{"compound": "CsLiMn3O6", "space_group": "C2, no. 5", "method": "r2SCAN+rVV10", "maximum site-projected spin moment [Bohr magnetons]": 3.593}
{"compound": "MnAlF5", "space_group": "Immm", "expt.": "MnAlF5 (phase not stated): ordered moment = 4.05 μB (for Mn, 1.2 K)", "method": "DFT (LDA)", "maximum site-projected spin moment [Bohr magnetons]": 4.869}
{"compound": "MnFeBr6", "space_group": "R3", "system": "+2.4% biaxial strain in the (0001) plane", "method": "rev-vdW-DF2", "maximum site-projected spin moment [Bohr magnetons]": 3.590, "strain-induced change in total energy [meV per atom]": 4.598, "half-trace of the in-plane stress tensor (compression negative) [GPa]": 1.163}
{"compound": "CsNiI3", "space_group": "P63/mmc", "method": "DFT (r2SCAN)", "maximum site-projected spin moment [Bohr magnetons]": 1.413}
{"compound": "PdCo2GeSi2", "space_group": "P4mm, no. 99", "system": "at 4 GPa", "method": "DFT-PBEsol", "maximum site-projected spin moment [Bohr magnetons]": 0.595}
{"compound": "NiAs-type CrTe", "space_group": "P63/mmc", "expt.": "ordered moment = 2.45 μB (NiAs type, for Cr)", "method": "hybrid DFT (HSE06)", "remark": "not the ground state", "maximum site-projected spin moment [Bohr magnetons]": 3.887}
{"compound": "TiReS3Se", "space_group": "P3m1, no. 156", "method": "PBE+D3(BJ)", "maximum site-projected spin moment [Bohr magnetons]": 0.260}
{"compound": "Li5Mn2Ni5O12", "space_group": "C2, no. 5", "method": "DFT (r2SCAN)", "maximum site-projected spin moment [Bohr magnetons]": 2.980}
{"compound": "Nb5Ni4P4", "space_group": "I4/m", "method": "DFT-PBE", "maximum site-projected spin moment [Bohr magnetons]": 0.000}
{"compound": "tavorite LiHFePO5", "system": "↑↓↑↓ spin stacking of (001) planes", "method": "DFT-PBE", "maximum site-projected spin moment [Bohr magnetons]": 3.992, "relative energy vs. the run started from ferromagnetic order [meV per Fe atom]": -132.4}
{"compound": "KLaRu2O6", "space_group": "P4/mmm, no. 123", "system": "[110]–[001] shear strain: +3.6%", "method": "DFT-PBEsol", "remark": "doubtful", "maximum site-projected spin moment [Bohr magnetons]": 0.187}
{"compound": "La6PdNi12Ag4", "space_group": "Im-3m, no. 229", "method": "DFT-PBE", "maximum site-projected spin moment [Bohr magnetons]": 0.000}
{"compound": "Eu2Mn15Ga2C3", "space_group": "R-3m, no. 166", "method": "PBE+U", "maximum site-projected spin moment [Bohr magnetons]": 6.620}
{"compound": "Na3Co4Ge4", "space_group": "I-43m, no. 217", "method": "DFT-PBE", "maximum site-projected spin moment [Bohr magnetons]": 0.000}
{"compound": "rubidium nickel chloride", "space_group": "P63/mmc, no. 194", "system": "(0001)-plane biaxial strain: -2%", "expt.": "unstrained RbNiCl3 (hexagonal, P63/mmc): ordered moment = 1.5 μB (for Ni, 4.2 K)", "method": "DFT-PBEsol", "maximum site-projected spin moment [Bohr magnetons]": 1.408, "strain-induced change in total energy [meV per atom]": 3.402, "half-trace of the in-plane stress tensor (compression negative) [GPa]": -1.040}
{"compound": "FeZrN2Cl", "space_group": "F222", "method": "vdW-DF-C09", "maximum site-projected spin moment [Bohr magnetons]": 2.684}
{"compound": "SbFeO2F2", "space_group": "C2/c, no. 15", "system": "(100)-plane biaxial strain: +1%", "method": "DFT (LDA)", "maximum site-projected spin moment [Bohr magnetons]": 4.113}
{"compound": "ScCoNiSi3", "space_group": "I4/mmm, no. 139", "method": "DFT-PBE", "maximum site-projected spin moment [Bohr magnetons]": 0.000}
{"compound": "Cu4Sn2SiGeO12", "space_group": "R3, no. 146", "method": "DFT-PBE", "maximum site-projected spin moment [Bohr magnetons]": 0.669}
{"compound": "Mn3Ge", "space_group": "P63/mmc, no. 194", "expt.": "ordered moment = 2.2 μB (for Mn, give or take 0.1, at 10 K, by polarised neutron diffraction, on a single crystal)", "method": "DFT-PBEsol", "maximum site-projected spin moment [Bohr magnetons]": 1.518}
{"compound": "cerium oxychloride", "space_group": "P4/nmm, no. 129", "method": "revTPSS", "maximum site-projected spin moment [Bohr magnetons]": 0.964}
{"compound": "CoNi2TeO6", "space_group": "R3, no. 146", "system": "(0001)-plane biaxial strain: +1.5%", "method": "DFT-PBE", "maximum site-projected spin moment [Bohr magnetons]": 2.498, "strain-induced change in total energy [meV per atom]": 3.899, "half-trace of the in-plane stress tensor (compression negative) [GPa]": 4.049}
{"compound": "K7CrSb4", "space_group": "Pmn21, no. 31", "method": "DFT-PBE", "maximum site-projected spin moment [Bohr magnetons]": 2.420}
{"compound": "chromium sulfur bromide", "space_group": "Pmmn, no. 59", "system": "↑↓↑↓ spin stacking of (110) planes", "expt.": "CrSBr (orthorhombic FeOCl-type, Pmmn): ordered moment = 3.09 μB (for Cr, 1.8 K, neutron powder diffraction)", "method": "LDA+U", "maximum site-projected spin moment [Bohr magnetons]": 2.848}
{"compound": "potassium nonachlorodimolybdate(III)", "space_group": "P63/mmc, no. 194", "method": "DFT-PBE", "maximum site-projected spin moment [Bohr magnetons]": 1.611, "hole effective mass (harmonic mean over directions) [mₑ]": 3.492}
{"compound": "Hf2TiVO8", "space_group": "Pm, no. 6", "system": "(010)-plane biaxial strain: +2.25%", "method": "DFT-PBE", "maximum site-projected spin moment [Bohr magnetons]": 1.056}
{"compound": "EuCo2P2", "space_group": "I4/mmm, no. 139", "method": "DFT-PBEsol", "maximum site-projected spin moment [Bohr magnetons]": 6.392}
{"compound": "Zr2VWTe8", "system": "sheet", "method": "DFT-PBEsol", "remark": "not the ground state; doubtful", "maximum site-projected spin moment [Bohr magnetons]": 1.429}
{"compound": "SrMn2As2", "space_group": "P-3m1, no. 164", "expt.": "ordered moment = 3.6 μB (trigonal CaAl2Si2-type, for Mn, neutron diffraction)", "method": "hybrid DFT (HSE06)", "maximum site-projected spin moment [Bohr magnetons]": 4.192}
{"compound": "TiCoCl6", "space_group": "R3, no. 146", "method": "DFT (LDA)", "maximum site-projected spin moment [Bohr magnetons]": 2.305}
{"compound": "Li2FeSiO4", "space_group": "Amm2", "method": "DFT-PBEsol", "maximum site-projected spin moment [Bohr magnetons]": 3.446}
{"compound": "magnesiochromite (magnesium chromite)", "expt.": "ordered moment = 2.2 μB (spinel, for Cr)", "method": "PBE+U", "remark": "not the ground state", "maximum site-projected spin moment [Bohr magnetons]": 2.765}